triclinic LAMOX in P1, no. 1 / HSE06 / calculated direct band gap: 4.15 eV / calculated band gap with SOC: 4.14 eV
orthorhombic CaYBiSe4 in Pnma, no. 62 / HSE06 / calculated direct band gap: 2.45 eV / mass per unit volume: 5.62 g cm⁻³ / energy relative to competing phases: 27 meV per atom
orthorhombic MgTe2O5 in Pbcn, no. 60 / HSEsol / calculated direct band gap: 3.29 eV / mass per unit volume: 5.28 g cm⁻³ / energy relative to competing phases: 15 meV per atom
rhombohedral RaTiO3 in R3m, no. 160 / HSE06 / calculated direct band gap: 4.55 eV
cubic BiCoS in P213, no. 198 / HSE06 / calculated direct band gap: 1.09 eV / calculated band gap with SOC: 0.75 eV
zinc rhodium oxide spinel / HSE06 / calculated direct band gap: 2.90 eV; vs observed: optical gap 2.1 eV (absorption onset, p-type)
monoclinic CaLaCrVO6 in Pc, no. 7 / r2SCAN+U / calculated direct band gap: 1.25 eV
tetragonal ZnGa2GeN4 in I-42m, no. 121 / HSE06 / calculated direct band gap: 2.99 eV; vs observed: ZnGa2GeN4 (alloy, P63mc): band gap 3.02 eV
tetragonal ordered GaSb0.5P0.5 in I-42d, no. 122 / HSE06 / calculated direct band gap: 1.70 eV / calculated band gap with SOC: 1.51 eV
monoclinic antimony telluride in C2/m, no. 12 / r2SCAN+D4 / calculated direct band gap: 0.47 eV
tetragonal CZTSe in I-42m, no. 121 / HSE06 / calculated direct band gap: 0.61 eV / calculated band gap with SOC: 0.53 eV; vs observed: Cu2ZnSnSe4 (I-4): band gap 1.0 eV (direct); Cu2ZnSnSe4 (kesterite, I-4): band gap 1.0 eV (approximate value)
kyanite (Al2SiO5) / HSE06 / calculated direct band gap: 7.82 eV; vs observed: band gap 9.4 eV (kyanite, 300 K, normal-incidence specular reflectance)
Tl5BiTe4 in C2/m / HSE06 / calculated direct band gap: 0.87 eV / calculated band gap with SOC: 0.32 eV
monoclinic lead tetrabromide in P21/c, no. 14 / r2SCAN+rVV10 / calculated direct band gap: 1.51 eV
Li3Ni2SbO6 in C2/m / r2SCAN+U / calculated direct band gap: 3.76 eV
tetragonal Sr3GeO5 in I4cm, no. 108 / HSE06 / calculated direct band gap: 4.45 eV / calculated band gap with SOC: 4.45 eV
tetragonal TmBi2O4I in P4/mmm, no. 123 / HSE06 (remark: 4f levels left out) / calculated direct band gap: 2.74 eV
orthorhombic ordered Hg0.25Zn0.75S in Pmn21, no. 31 / r2SCANh / calculated direct band gap: 2.39 eV / calculated band gap with SOC: 2.39 eV / mass per unit volume: 5.20 g cm⁻³ / energy relative to competing phases: 14 meV per atom
rhombohedral NaSbTe2 in R-3m, no. 166 / HSE06 / calculated direct band gap: 1.47 eV / calculated band gap with SOC: 0.96 eV; vs observed: NaSbTe2 (alloy, Fm-3m): band gap 0.47 eV
monoclinic Rb3OF in C2/c, no. 15 / HSE06 / calculated direct band gap: 1.53 eV
rhombohedral CdIn4As4Se in R3m, no. 160 / HSE06 / calculated direct band gap: 0.37 eV / calculated band gap with SOC: 0.24 eV
monoclinic thulium niobate in C2/c, no. 15 / HSE06 (remark: 4f levels left out) / calculated direct band gap: 5.39 eV
cubic Cs4SiTe4 in P-43n, no. 218 / HSE06 / calculated direct band gap: 2.82 eV / calculated band gap with SOC: 2.68 eV
3C-silicon carbide in F-43m, no. 216 / HSE06 / calculated direct band gap: 5.73 eV; vs observed: smallest direct gap 6.0 eV (3C, 298 K)
SrIn2As2 in P63/mmc / r2SCANh / calculated direct band gap: 0.43 eV / calculated band gap with SOC: 0.41 eV / mass per unit volume: 5.48 g cm⁻³ / energy relative to competing phases: -66 meV per atom
rhombohedral ordered ZnTe0.2S0.8 in R3m, no. 160 / r2SCAN+rVV10 / calculated direct band gap: 0.66 eV
CaSc2S4 in Pnma / HSE06 / calculated direct band gap: 2.22 eV
monoclinic palladium selenite in P21/m, no. 11 / HSE06 / calculated direct band gap: 3.22 eV / calculated band gap with SOC: 2.80 eV; vs observed: PdSeO3 (P21/m): optical gap 2.71 eV (nanostructure, 2 layers, UV-vis absorption)
BaZrTeO6 in P312 / HSE06 / calculated direct band gap: 4.38 eV
2H-silver indium oxide / HSE06 / calculated direct band gap: 2.52 eV; vs observed: AgInO2 (3-layer polytype, R-3m): smallest direct gap 3.0 eV (powder, diffuse reflectance)
monoclinic NaTlO in C2/m, no. 12 / HSE06 / calculated direct band gap: 1.80 eV / calculated band gap with SOC: 1.26 eV
Ca4TeS3 in Pm-3m / HSE06 / calculated direct band gap: 3.03 eV